Calculated properties

Calculations on Al$_{3}$SbAs$_{2}$ (I-4m2, no. 119) with evGW@r2SCAN yield a calculated E$_{g}$ (direct) of 2.289 eV.
With SevenNet-l3i5 (machine-learned potential), we obtain for NiGaSn (F-43m, no. 216) a bulk elastic modulus of 88 GPa.
With GFN1-xTB (tight binding), we obtain for 3R-molybdenum(IV) sulfide (R3m, no. 160) (+1.2% shear strain between [1-100] and [0001]) (remark: doubtful: it relaxed to a cell whose proportions differ from the given one's by over 8%; without LO-TO splitting) a top zone-centre optical mode of 403 1/cm. When unstrained MoS2 (P63/mmc) is measured, the highest zone-centre phonon is 470 cm⁻¹ (300 K, infrared reflectivity).
Calculations on Ba2InPO6 (Fm-3m) with GGA-PBEsol yield a lowest ω$_{opt}$(Γ) (< 0 if imaginary) of 139.0 1/cm and an extraordinary minus ordinary refractive index of 0.000.
Calculations on SrCaAl4O8 (Pm) with r2SCAN+rVV10 yield a ΔE$_{f}$ of -3.35 eV/atom.
With WC, we obtain for InGa3P4 (Pmm2) (remark: doubtful: it includes the strain energy of another functional's geometry) a ΔE$_{f}$ of -0.33 eV/atom.
Calculations on Mg$_{4}$ZnCdO$_{6}$ (C2/m, no. 12) with HSE yield a cell volume per atom of 10.0 Å³/atom.
Calculations on FePtNi$_{2}$N (P4/mmm, no. 123) with r2SCAN-L (remark: not the ground state) yield a calculated band gap E$_{g}$ of 0.00 eV.
Calculations on Cu$_{2}$ZnCl$_{4}$ (P-42m, no. 111) with OFR2 yield a calculated E$_{g}$ (direct) of 1.392 eV.
Calculations on W3Mo5 (C2) with PET-OMAD-S (machine-learned potential) (remark: without LO-TO splitting) yield a top zone-centre optical mode of 257 1/cm.
With GGA-PBEsol, we obtain for ZrPtNi$_{4}$ (F-43m, no. 216) (at 2.5 GPa) a cell volume per atom of 12.4 Å³/atom.
Calculations on SrCaPt$_{3}$Zn (R3m, no. 160) (-1.5% uniaxial strain along [1-100]) with GGA-PBEsol (remark: without LO-TO splitting) yield a top zone-centre optical mode of 229 1/cm.
Calculations on LiBTiO$_{4}$ (I-4, no. 82) with GGA-PBEsol yield a ΔE$_{f}$ of -2.70 eV/atom.
Calculations on gadolinium orthogallate (R-3c, no. 167) (on the lattice of GdAlO3) with r²SCAN yield a total magnetic moment per atom of 1.40 μB/atom.
With GGA-PBEsol, we obtain for ordered Ti$_{5}$Al$_{0.5}$Ga$_{0.5}$ (C2/m, no. 12) a longitudinal sound velocity v$_{l}$ (polycrystalline) of 6.130 km s⁻¹, a S-wave velocity of the polycrystalline material of 3.142 km s⁻¹ and a θ$_{D}$ from the mean sound velocity of 414.2 K.
Calculations on Ag$_{2}$SCl$_{6}$ (C2/m, no. 12) with r²SCAN yield a ΔE$_{f}$ of -0.37 eV/atom.